{"formula": "Ag1 Cl6 Mn1 Sc1", "sg": "P312", "xc": "DFT-PBEsol", "remark": "without LO-TO splitting", "highest-frequency Γ mode without LO–TO splitting [1/cm]": 294}
{"formula": "Al3 Mn2 V1", "sg": "P4/mmm", "xc": "DFT-r2SCAN", "mean atomic volume [Å³ per atom]": 14}
{"formula": "Sc2GeSb", "sg": "R-3m", "xc": "MACE-MPA-0 (machine-learned potential)", "remark": "without LO-TO splitting", "highest-frequency Γ mode without LO–TO splitting [1/cm]": 214}
{"formula": "fct CoPt", "case": "-2% strain applied along the [001] axis", "xc": "DFT-r2SCAN", "net spin moment [μ_B/atom]": 1.2, "lab value": "unstrained CoPt (P4/mmm): net moment = 1.2 μB/atom"}
{"formula": "Ga2 Ru1", "sg": "P4/mmm", "xc": "DFT-HSE06", "B0 [GPa]": 148}
{"formula": "Br4 Cs1 Ge1 Rb1", "sg": "I4mm", "xc": "MACE-MPA-0+D3(BJ) (machine-learned potential)", "remark": "without LO-TO splitting", "highest-frequency Γ mode without LO–TO splitting [1/cm]": 124}
{"formula": "CaZnP", "sg": "C2/m", "xc": "DFT-HSE06", "calculated bandgap energy [eV]": 1.2}
{"formula": "HfZrCoNi", "sg": "Amm2", "case": "+1% biaxial strain in the (001) plane", "xc": "DFT-r2SCAN", "lattice parameter a [Å]": 4.099, "unit cell dimension b [Å]": 3.248, "c-axis length [Å]": 9.670, "mass density [g/cm3]": 9.992, "⟨dNN⟩ [Å]": 2.640, "shortest Zr–X distance (X in the first shell) [Å]": 2.667}
{"formula": "Ba2ZnIn3", "sg": "Cm", "xc": "r²SCAN+SOC", "DOS near EF (about ±0.2 eV) [states/eV per atom]": 0.455}
{"formula": "Pt1 S1 Sn1", "sg": "Pca21", "xc": "PET-MAD-S 1.6 (machine-learned potential)", "arithmetic mean of the Voigt and Reuss shear moduli [GPa]": 67.48, "Young's modulus E in the Hill approximation [GPa]": 169.4, "largest normal-mode wavenumber at the simulation cell's Brillouin-zone center [1/cm]": 321.5, "Poisson's ratio (Voigt–Reuss–Hill average)": 0.255, "isotropic aggregate VP [km s⁻¹]": 4.580, "polycrystalline transverse sound velocity [km s⁻¹]": 2.625}
{"formula": "I4 In1 Na1 Rb2", "sg": "P2/m", "xc": "AM05", "remark": "doubtful: it includes the strain energy of another functional's geometry", "formation energy [eV/atom]": -1.2}
{"formula": "Sc2CdSe4", "sg": "Fd-3m", "xc": "DFT-r2SCAN", "mean atomic volume [Å³ per atom]": 26}
{"formula": "Bi1 Sb1 Sc2", "sg": "P63/mmc", "case": "pressurized to 4 GPa", "xc": "DFT-HSE06", "remark": "without LO-TO splitting", "highest-frequency Γ mode without LO–TO splitting [1/cm]": 276}
{"formula": "Cu1 Ga1 S1 Te1", "sg": "I212121", "xc": "HISS", "calculated bandgap energy [eV]": 1.9}
{"formula": "Ag1 Au2 Mg2 Zn1 Zr2", "sg": "P-4m2", "xc": "DFT-r2SCAN", "mean atomic volume [Å³ per atom]": 18}
{"formula": "Al1 As1 Ni1", "sg": "F-43m", "case": "constrained to the NiAlP lattice", "xc": "DFT-r2SCAN", "⟨dNN⟩ [Å]": 2.352, "mean As-site bond distance (CN = 4) [Å]": 2.352}
{"formula": "strontium pyrotantalate", "sg": "Cmcm", "case": "pressurized to 20 GPa", "xc": "DFT-HSE06", "calculated Eg (direct) [eV]": 4.069, "lab value": "Sr2Ta2O7 (Cmcm) at ambient pressure: band gap = 4.6 eV (powder)"}
{"formula": "Al4 Ga1 In1 P2 Sb4", "sg": "Cm", "xc": "DFT-r2SCAN", "lattice parameter a [Å]": 7.346, "unit cell dimension b [Å]": 12.70, "c-axis length [Å]": 7.346, "mass density [g/cm3]": 4.319, "⟨dNN⟩ [Å]": 2.488, "lattice angle β of the conventional cell [°]": 109.2}
{"formula": "zincblende beryllium telluride", "case": "+2.4% biaxial strain in (110), no Poisson relaxation", "xc": "DFT-r2SCAN", "calculated bandgap energy [eV]": 2.4, "lab value": "unstrained BeTe (zincblende, F-43m): band gap = 2.7 eV"}
{"formula": "MgZrCd", "sg": "P4/nmm", "xc": "PET-OMat-S (machine-learned potential)", "mean atomic volume [Å³ per atom]": 22}
{"formula": "Nb2 O8 Sc1 Y1", "sg": "I-4", "xc": "DFT-r2SCAN", "formation energy [eV/atom]": -3.4}
{"formula": "half-Heusler TiPtGe", "sg": "F-43m", "case": "at 12 GPa", "xc": "DFT-PBEsol", "remark": "without LO-TO splitting", "highest-frequency Γ mode without LO–TO splitting [1/cm]": 280}
{"formula": "H2HgNCl", "sg": "Pmma", "xc": "DFT (LDA)", "calculated bandgap energy [eV]": 2.7}
{"formula": "WAs2", "sg": "C2/m", "case": "+1% uniaxial strain along [010]", "xc": "DFT-PBEsol", "lowest zone-center optical phonon frequency (negative if imaginary) [1/cm]": 118.7}
{"formula": "Cd1 O3 Sr2", "sg": "Immm", "xc": "r²SCAN+D3(BJ)", "ε(0)": 26}
{"formula": "Cu1 Mn2 Ni3", "sg": "P4/mmm", "xc": "BEEF-vdW", "net spin moment [μ_B/atom]": 0.0}
{"formula": "Bi1 In4 P1 Sb2", "sg": "Amm2", "xc": "DFT-PBEsol", "mean atomic volume [Å³ per atom]": 33}
{"formula": "tantalum(III) nitride", "sg": "P-62m", "xc": "TM", "mean atomic volume [Å³ per atom]": 11, "lab value": "volume = 11.34 Å³/atom (diffraction)"}
{"formula": "Sn3GeO8", "sg": "R-3", "xc": "PET-OMat-S (machine-learned potential)", "largest normal-mode wavenumber at the simulation cell's Brillouin-zone center [1/cm]": 638.0, "alloy formation enthalpy from the Pa-3 parent compounds SnO2 and GeO2 [meV atom⁻¹]": 5.236}
{"formula": "Mg1 S3 Te2 Zn4", "sg": "Imm2", "case": "-1% strain applied along the [100] axis", "xc": "DFT-PBEsol", "E_strain [meV atom⁻¹]": 0.554, "uniaxial stress σ (positive in tension) [GPa]": -0.768}
{"formula": "Ba1 Mg1 Te2", "sg": "R-3m", "xc": "optB88-vdW", "mean atomic volume [Å³ per atom]": 35}
{"formula": "B1 magnesium monoxide", "xc": "DFT-PBEsol", "isotropic aggregate VP [km s⁻¹]": 9.612, "polycrystalline transverse sound velocity [km s⁻¹]": 5.964, "θD^el [K]": 930.0, "lab value": "longitudinal speed of sound = 9.71 km/s (298 K), transverse speed of sound = 6.05 km/s (298 K), Debye temperature = 940 K (periclase, approximate value)"}